DFT results

Formula, Symmetry, System, Method, Result, expt.
CrMoN4, "P-6m2, No. 187", -, DFT-r2SCAN, "largest local moment 0.66 μ_B; μ_0M_s 0.00 T; lowest energy among non-FM spin configurations, referenced to FM -4 meV per magnetic atom", -
ScHf3Os4, "Im-3m, No. 229", -, DFT-r2SCAN, net magnetization 0.00 Bohr magnetons per atom, -
BaPtSi2P, "I4mm, No. 107", (1 1 0)-oriented surface, DFT-PBEsol, E_surf 0.94 J m-2, -
magnetite (Fe3O4), Fd-3m, -, DFT-r2SCAN, volume 10.4 A^3/atom, "volume 10.51 Å³/atom (14 K, diffraction)"
FePt3Be2, P4/mmm, -, DFT-r2SCAN, "largest local moment 3.33 μ_B; μ_0M_s 0.58 T; Fermi-level spin polarization magnitude 28 %; lowest energy among non-FM spin configurations, referenced to FM 4 meV per magnetic atom", -
VTc6C, R-3, -, DFT-r2SCAN, volume 13.2 A^3/atom, -
Zr2Ti2Nb5Pb, "P4/mmm, No. 123", -, DFT-PBEsol, net magnetization 0.00 Bohr magnetons per atom, -
Tl2CuAsO4, "P21/c, No. 14", -, r2SCAN+U, rigidity modulus 10 GPa; Young's modulus 27 GPa, -
ZnGa2GeN4, I-42m, temperature: 300, "Boltzmann equation in PET-MAD, on a structure that the potential relaxed and DFT didn't", "off-diagonal fraction κOD/κL at 300 K (phonon Boltzmann transport, MLFF) 0.32 %; τ_4ph⁻¹/τ_tot⁻¹ for heat-carrying phonons at T = 300 K (machine-learned potential, Boltzmann equation) 3.7 %; phonon mean-free-path at a normalised accumulated thermal conductivity of 0.5 at 300 K (Peierls–Boltzmann equation, ML interatomic potential) 333.7 nm; lattice thermal conductivity along the a axis at 300 K from the Boltzmann transport equation with a machine learning interatomic potential 89.89 W/m-K; κ_lat along the b axis at 300 K from the phonon Boltzmann equation with a machine-learned potential 89.89 W/m-K; lattice contribution to the c-axis thermal conductivity at 300 K from Boltzmann transport theory with a machine learning potential (MLP) 91.82 W/m-K", -
PbBi4Ta2O11Te, "Ima2, No. 46", -, DFT-r2SCAN, ρ_calc 9.50 g cm⁻³; energy above the convex hull of competing phases 18 meV per atom; cohesive energy 5.14 eV/atom, -
CuTiNbO5, "P21/c, No. 14", nonmagnetic calculation, DFT-HSE06, formation energy -2.47 eV/atom, -
VSO4, "Cmcm, No. 63", -, DFT-r2SCAN, "largest local moment 2.24 μ_B; μ_0M_s 0.00 T; lowest energy among non-FM spin configurations, referenced to FM -46 meV per magnetic atom", -